When cubic CuMoFr2I6 (space group Fm-3m, cubic) is calculated with r²SCAN (remark: not the ground state), the enthalpy of formation is -0.97 eV atom⁻¹.

When monoclinic IrFe5 (space group C2/m, monoclinic) is calculated with HSE, the enthalpy of formation is -0.19 eV atom⁻¹.

We ran HSE06+D3(BJ) on trigonal SnHfS3Te (space group P3m1, trigonal) and found that its enthalpy of formation is -1.06 eV atom⁻¹.

We ran r²SCAN on cubic SnNiP (space group F-43m, cubic) and found that its enthalpy of formation is 0.01 eV atom⁻¹.

When Ag2AsOF5 (space group Imm2) is calculated with r2SCAN+D3(BJ) (remark: doubtful: it includes the strain energy of another functional's geometry), the enthalpy of formation is -1.59 eV atom⁻¹.

We ran r2SCAN+D3(BJ)-ATM on AgGaGeSeS3 (space group P1) (remark: doubtful: it includes the strain energy of another functional's geometry) and found that its enthalpy of formation is -0.55 eV atom⁻¹.

When trigonal ordered Ga0.125Al0.875As (space group P3m1, trigonal) is calculated with DFT-LDA (remark: doubtful: it includes the strain energy of another functional's geometry), the enthalpy of formation is -0.47 eV atom⁻¹.

When rhombohedral InY2Se (space group R-3m, rhombohedral) is calculated with GGA-PBEsol, the enthalpy of formation is -1.17 eV atom⁻¹.

We ran HSE on trigonal Mo2Ti3Ge3C8 (space group P3m1, trigonal) and found that its enthalpy of formation is 0.27 eV atom⁻¹.

When monoclinic IrCdRbBr4Cl2 (space group C2, monoclinic) is calculated with LAK (remark: doubtful: it includes the strain energy of another functional's geometry), the enthalpy of formation is -1.23 eV atom⁻¹.

When tetragonal InAgAuPt (space group P42/mmc, tetragonal) is calculated with optB88-vdW, the enthalpy of formation is -0.16 eV atom⁻¹.

When WTiSi2C4 (space group P3m1) is calculated with GGA-PBEsol, the enthalpy of formation is 0.04 eV atom⁻¹.

When orthorhombic CaCs2TeS (space group Ima2, orthorhombic) is calculated with PET-OMat-S (machine-learned potential), the enthalpy of formation is -1.36 eV atom⁻¹.

We ran GGA-PBEsol on orthorhombic MgCd2SeTe2 (space group Imm2, orthorhombic) and found that its enthalpy of formation is -0.61 eV atom⁻¹.

When tetragonal HfSb2 (space group I4/mcm, tetragonal) is calculated with MACE-MPA-0 (machine-learned potential), the enthalpy of formation is -0.43 eV atom⁻¹.

We ran HSE on monoclinic ordered MgPb2Te0.5S0.5Se2 (space group C2/m, monoclinic) and found that its enthalpy of formation is -0.77 eV atom⁻¹.

We ran GGA-PBEsol on tetragonal Ti2ZrGeO8 (space group I-4, tetragonal) (remark: doubtful: two programs disagree under PBEsol) and found that its enthalpy of formation is -2.81 eV atom⁻¹.

In the lab, TiSi (Pnma) shows a formation enthalpy of -143 kJ/mol (mass spectrometry). We ran MS2 on hexagonal TiSi (space group P63/mmc, hexagonal) (remark: doubtful: it includes the strain energy of another functional's geometry) and found that its enthalpy of formation is -0.45 eV atom⁻¹.

We ran SG4 on orthorhombic Mo2Sc4AsTe (space group Cmmm, orthorhombic) and found that its enthalpy of formation is 0.16 eV atom⁻¹.

When monoclinic ordered SiTe0.5S1.5 (space group Cm, monoclinic) is calculated with RPA@r2SCAN, the enthalpy of formation is -0.64 eV atom⁻¹.

When trigonal Al2Hf4CF (space group P-3m1, trigonal) is calculated with r²SCAN, the enthalpy of formation is -0.83 eV atom⁻¹.

When cubic AlNiGe (space group F-43m, cubic) is calculated with optPBE-vdW, the enthalpy of formation is -0.40 eV atom⁻¹.

We ran r²SCAN on tetragonal ordered Ga0.5Al0.5Sb (space group I-42d, tetragonal) and found that its enthalpy of formation is -0.24 eV atom⁻¹.

We ran MACE-MPA-0 (machine-learned potential) on MgAlIn2 (space group I-4m2) and found that its enthalpy of formation is 0.04 eV atom⁻¹.

When Mn2Au3Cu (space group P4/mmm) is calculated with WC (remark: doubtful: it includes the strain energy of another functional's geometry), the enthalpy of formation is -0.04 eV atom⁻¹.

When tetragonal Pb3CGe2 (space group I-4m2, tetragonal) is calculated with GGA-PBEsol, the enthalpy of formation is 0.80 eV atom⁻¹.

When monoclinic Ag3Sb11 (space group Cm, monoclinic) is calculated with DFT-LDA (remark: doubtful: it includes the strain energy of another functional's geometry), the enthalpy of formation is 0.20 eV atom⁻¹.

We ran r²SCAN on Hf2ZrCuN (space group P4/mmm) and found that its enthalpy of formation is -0.76 eV atom⁻¹.

When tetragonal NiLiMg2 (space group P4/mmm, tetragonal) is calculated with GGA-PBEsol, the enthalpy of formation is -0.04 eV atom⁻¹.

When tetragonal InAu5F8 (space group I-4m2, tetragonal) is calculated with HSE, the enthalpy of formation is -1.01 eV atom⁻¹.

We ran MS2 on tetragonal ordered Rb2S0.5Se0.5 (space group P4/mmm, tetragonal) and found that its enthalpy of formation is -1.13 eV atom⁻¹.

We ran r²SCAN on trigonal Mo3ZrCN3 (space group P3m1, trigonal) and found that its enthalpy of formation is -0.64 eV atom⁻¹.